DFT results

With PBE, we obtain for NbScSi2 [Pmn21, #31] a volume of 16.6 Å³ per atom. With PBEsol, we obtain for MoN (molybdenum mononitride) [P63mc, #186] (started as wurtzite) a heat of formation of -0.29 eV atom⁻¹. In experiments on MoN (phase not stated), the formation enthalpy is -70 kJ/mol. With PBEsol, we obtain for HfGeO4 [P21212] a volume of 10.6 Å³ per atom. In the lab, HfGeO4 (I41/a) shows a volume of 10.34 Å³/atom (diffraction). With PW91, we obtain for FeNb [Cmmm, #65] (remark: not the ground state) a magnetization M of 0.75 μB/atom. Calculations on Ru (ruthenium) (at 7.5 GPa) with LDA yield a DOS near E_F (about ±0.2 eV) of 0.760 states/eV per atom and an average Fermi velocity of 6.858 10⁵ m/s. With SevenNet-l3i5 (machine-learned potential), we obtain for Na2TaSbO6 [R-3] a softest optical mode frequency at q = 0 (negative if unstable) of 73.82 1/cm. With r2SCAN, we obtain for SrCaO2 [R-3m] (at 4 GPa) a volume of 14.9 Å³ per atom. With PBEsol, we obtain for ordered HfSn0.5Ge0.5O4 [Immm, #71] (at 7.5 GPa) (remark: without LO-TO splitting) a top zone-centre optical mode of 819 1/cm. With PBE, we obtain for Zn4W3Hf3 [Amm2, #38] a volume of 16.8 Å³ per atom. With PBE, we obtain for Ga2NP [R3m, #160] a D_calc of 4.737 g/cm³, a mean NN distance of 2.089 Å, a cell length a of 3.561 Å, a lattice constant c of 17.66 Å and an average Ga-site bond length (first coordination sphere) of 2.093 Å. With PBEsol, we obtain for KLiTaNbS6 [R3] a heat of formation of -0.96 eV atom⁻¹. Calculations on ordered W0.75Mo0.25Si2 [Cmmm, #65] (+1% biaxial strain in the (100) plane) with r2SCAN yield a cell length a of 4.525 Å, a unit cell dimension b of 7.886 Å, a lattice constant c of 9.176 Å, a D_calc of 8.846 g/cm³, a mean NN distance of 2.602 Å and a min. W–1NN distance of 2.609 Å.